First-principles data

GGA-PBE predicts that In [Im-3m] has a mass density of 6.876 g/cm3, an avg. NN distance r_NN of 3.303 angstrom, a unit-cell edge length a of 3.814 angstrom and a mean In-site bond distance (CN = 8) of 3.303 angstrom. Measurements on In (face-centred tetragonal, I4/mmm) find a density of 7.31 g/cm³ (293 K).

GGA-PBE gives Y2VCrO6 [P4/mmm] a mass density of 5.576 g/cm3, an avg. NN distance r_NN of 2.060 angstrom, a unit-cell edge length a of 3.810 angstrom, a lattice parameter c of 7.730 angstrom and a mean Y-site bond distance (CN = 12) of 2.707 angstrom.

GGA-PBE predicts that Al3SbAs2 [P3m1] has a mass density of 3.802 g/cm3, an avg. NN distance r_NN of 2.515 angstrom, a unit-cell edge length a of 4.170 angstrom, a lattice parameter c of 10.23 angstrom and a mean Al-site bond distance (CN = 4) of 2.556 angstrom.

GGA-PBE predicts that GaIn2BBi4 [P3m1] has a mass density of 7.109 g/cm3, an avg. NN distance r_NN of 2.715 angstrom, a unit-cell edge length a of 4.515 angstrom, a lattice parameter c of 15.16 angstrom and a mean In-site bond distance (CN = 4) of 2.897 angstrom.

GGA-PBE gives SrN2 [I4/mmm] a mass density of 4.110 g/cm3, an avg. NN distance r_NN of 1.677 angstrom, a unit-cell edge length a of 3.851 angstrom, a lattice parameter c of 6.301 angstrom and a mean Sr-site bond distance (CN = 10) of 2.740 angstrom. In experiments on it, a = 3.805, c = 6.296 Å (298 K, powder X-ray diffraction).

r2SCAN meta-GGA gives In5Al2N5Sb2 [R3m] a mass density of 5.986 g/cm3, an avg. NN distance r_NN of 2.138 angstrom, a unit-cell edge length a of 3.480 angstrom, a lattice parameter c of 74.70 angstrom and a mean N-site bond distance (CN = 4) of 2.120 angstrom.

GGA-PBE predicts that In2CN [P4/mmm] has a mass density of 7.827 g/cm3, an avg. NN distance r_NN of 2.382 angstrom, a unit-cell edge length a of 3.368 angstrom, a lattice parameter c of 4.780 angstrom and a mean In-site bond distance (CN = 6) of 2.385 angstrom.

GGA-PBEsol predicts that AgCl [P63mc] has a mass density of 4.679 g/cm3, an avg. NN distance r_NN of 2.542 angstrom, a unit-cell edge length a of 4.196 angstrom, a lattice parameter c of 6.672 angstrom and a d_min(Ag–any atom) of 2.542 angstrom. Experimentally, AgCl (face centered cubic, Fm-3m) has a density of 5.56 g/cm³.

GGA-PBEsol gives Al2PBr [P4/mmm] a mass density of 3.858 g/cm3, an avg. NN distance r_NN of 2.846 angstrom, a unit-cell edge length a of 4.694 angstrom, a lattice parameter c of 3.220 angstrom and a mean Al-site bond distance (CN = 8) of 2.846 angstrom.

GGA-PBEsol predicts that In3AlN4 [Pmm2] has a mass density of 6.303 g/cm3, an avg. NN distance r_NN of 2.024 angstrom, a unit-cell edge length a of 3.400 angstrom, a cell length b of 6.863 angstrom, a lattice parameter c of 4.826 angstrom and a mean N-site bond distance (CN = 4) of 2.096 angstrom.

GGA-PBE gives RbLaBi [I4/mmm] a mass density of 5.386 g/cm3, an avg. NN distance r_NN of 3.596 angstrom, a unit-cell edge length a of 5.238 angstrom, a lattice parameter c of 19.47 angstrom and a mean Rb-site bond distance (CN = 13) of 4.275 angstrom.

rev-vdW-DF2 gives FeI2 [P-3m1] a mass density of 5.639 g/cm3, an avg. NN distance r_NN of 2.803 angstrom, a unit-cell edge length a of 3.961 angstrom, a lattice parameter c of 6.710 angstrom and a mean I-site bond distance (CN = 3) of 2.803 angstrom. When it is measured, the density is 5.315 g/cm³ and a = 4.03 Å.

GGA-PBEsol predicts that Fe2RhAl [P4/mmm] has a mass density of 8.199 g/cm3, an avg. NN distance r_NN of 2.546 angstrom, a unit-cell edge length a of 2.653 angstrom, a lattice parameter c of 6.949 angstrom and a mean Rh-site bond distance (CN = 12) of 2.603 angstrom.

GGA-PBE gives Y4As3F3 [P2/m] a mass density of 4.496 g/cm3, an avg. NN distance r_NN of 2.388 angstrom, a unit-cell edge length a of 5.984 angstrom, a cell length b of 4.356 angstrom, a lattice parameter c of 9.100 angstrom and a lattice parameter β (conventional cell) of 97.12 deg.

GGA-PBEsol gives NaBiF6 [Fm-3m] a mass density of 3.562 g/cm3, an avg. NN distance r_NN of 2.052 angstrom, a unit-cell edge length a of 8.641 angstrom and a mean Bi-site bond distance (CN = 6) of 2.016 angstrom.

GGA-PBEsol predicts that CuBiS3 [R-3c] (at 6 GPa) has a mass density of 6.835 g/cm3, an avg. NN distance r_NN of 2.270 angstrom and a mean radius of the first coordination shell around the sulfur site of 2.143 angstrom.